Simulation summary

At the SevenNet-0 (machine-learned potential) level, NiCu<sub>3</sub>AgCa [No. 8] shows a bulk modulus B of 98 GPa.
According to r2SCAN meta-GGA, a (110)-oriented surface of rutile-type RuO<sub>2</sub> (6.3 Å slab) has a mean distance to the closest neighbouring atom of 1.907 Å, a height difference between the highest and lowest nuclei in the film of 5.727 Å and a shortest interatomic distance of 1.843 Å.
According to TASK, a (100)-oriented surface of Zn<sub>3</sub>Ni<sub>2</sub>Hf<sub>2</sub> [No. 12] (8.2 Å slab) has a workfunction of 3.4 eV.
According to r2SCAN meta-GGA, a sheet of GaTe [No. 166] (3 monolayers) has an electron affinity χ of 4.0 eV.
At the r2SCAN meta-GGA level, NbPd2Al3 [P4/mmm] shows a density of states within about 0.2 eV of the Fermi energy of 0.302 states/eV per atom.
According to HSE06 hybrid DFT, SrCaO2 [I41/amd] has a ΔE<sub>f</sub> of -2.9 eV atom⁻¹.
According to r2SCAN meta-GGA, a neutral Mg antisite on the Y site in AlY<sub>2</sub>MgN [No. 123] (40-atom cell, μ<sub>i</sub> = μ<sub>i</sub>(pure element)) has a ΔE<sub>f</sub> of 1.6 eV.
At the SCAN+rVV10 level, the (001) surface of Mg3PdIn [C2/m] (8.7 Å film) shows a workfunction of 4.1 eV.
At the HSE06 hybrid DFT level, Ni<sub>5</sub>CuPt<sub>4</sub>Ir<sub>4</sub> [No. 2] (remark: doubtful: it includes the strain energy of another functional's geometry) shows a ΔE<sub>f</sub> of -0.1 eV atom⁻¹.
At the DFT (PBEsol) level, a neutral Ag self-interstitial in Ag<sub>2</sub>NaSbBr<sub>6</sub> [No. 146] (30-atom host supercell) (remark: doubtful: the moment doesn't fit the electron count, so bands are partly filled on this k-mesh) shows a theoretical largest gap near E<sub>F</sub> of 1.073 eV and a theoretical highest occupied to lowest unoccupied eigenvalue gap of 0.000 eV.
According to GAM, a (110) film of Pd<sub>2</sub>Sc<sub>3</sub>Mg (thickness ~12 Å, Cd replacing the outermost Mg atoms) has a workfunction of 3.4 eV.
According to DFT-LDA, a neutral B vacancy in Al3BP2As2 [R3m] (32-atom cell) (remark: doubtful: the moment doesn't fit the electron count, so bands are partly filled on this k-mesh) has a total magnetic moment per cell of 0.778 Bohr magnetons and a maximum site-projected spin moment of 0.202 Bohr magnetons.
At the r2SCAN meta-GGA level, a (010)-oriented surface of GeSi<sub>3</sub>C<sub>3</sub>Sn [No. 38] (6.9 Å slab) shows a workfunction of 4.8 eV.
According to DFT-LDA, CrPS<sub>4</sub> [No. 12] has a maximum site-projected spin moment of 2.528 Bohr magnetons. In the lab, it shows an ordered moment of 2.8 μB (for Cr, give or take 0.1, at 3 K, by neutron diffraction, on a powder).
According to DFT (PBEsol), AgMgKSe<sub>2</sub> [No. 13] has a ΔE<sub>f</sub> of -0.9 eV atom⁻¹.
At the DFT (PBEsol) level, a neutral In monovacancy (10-fold site) in In<sub>5</sub>Ni [No. 140] (24-atom supercell, In-rich conditions) (remark: doubtful) shows a ΔE<sub>f</sub> of 0.4 eV.
According to BEEF-vdW, Sc6As2S [C2/m] has a density of states within about 0.2 eV of the Fermi energy of 1.020 states/eV per atom.
According to DFT (PBEsol), a (110)-oriented surface of In<sub>3</sub>PtSc<sub>4</sub> [No. 123] (9.1 Å slab) has a surface energy γ of 1.1 J/m2.
According to PET-OMAD-S (machine-learned potential), ZnBeS<sub>2</sub> [No. 26] has a Voigt–Reuss–Hill shear modulus of 44.93 GPa, an aggregate Young's modulus Y (VRH) of 114.3 GPa, a VRH Poisson's ratio of 0.272, a longitudinal wave speed c<sub>L</sub> in a polycrystal of 6.432 km s⁻¹, a v<sub>t</sub> (polycrystal) of 3.597 km s⁻¹ and a Debye temperature from elastic constants of 467.7 K.
According to DFT-LDA, NpS [No. 225] has a density of states within about 0.4 eV of the Fermi energy of 2.967 states/eV per atom, a spin polarization near E<sub>F</sub> of 77.95 % and a maximum site-projected spin moment of 3.239 Bohr magnetons. In the lab, it shows an ordered moment of 0.9 μB (for Np, 4.2 K).
According to r2SCAN meta-GGA, CaRhZn [Pnma] has a cell parameter a of 7.127 Å, a b-axis lattice constant of 4.382 Å, a lattice parameter c of 7.317 Å, a density of 6.056 g/cm³, a mean distance to the closest neighbouring atom of 2.694 Å and a shortest interatomic distance of 2.545 Å.
At the SevenNet-l3i5 (machine-learned potential) level, GaTa<sub>4</sub>GeC<sub>2</sub> [No. 187] shows a Voigt–Reuss–Hill shear modulus of 76.13 GPa, an aggregate Young's modulus Y (VRH) of 201.0 GPa, a c<sub>11</sub> of 268.5 GPa, a c<sub>12</sub> of 122.7 GPa, a c<sub>13</sub> of 153.3 GPa and a c<sub>33</sub> of 285.9 GPa.
At the r2SCAN+rVV10+SOC level, the (11-20) surface of TiMo2 [P-3m1] (8.8 Å film) (remark: doubtful: it includes the strain energy of another functional's geometry) shows a surface energy γ of 2.9 J/m2.
At the WC level, a (10-10)-oriented surface of RuTa<sub>2</sub>N<sub>3</sub> [No. 189] (4.4 Å slab) shows a theoretical bandgap energy of 0.0 eV.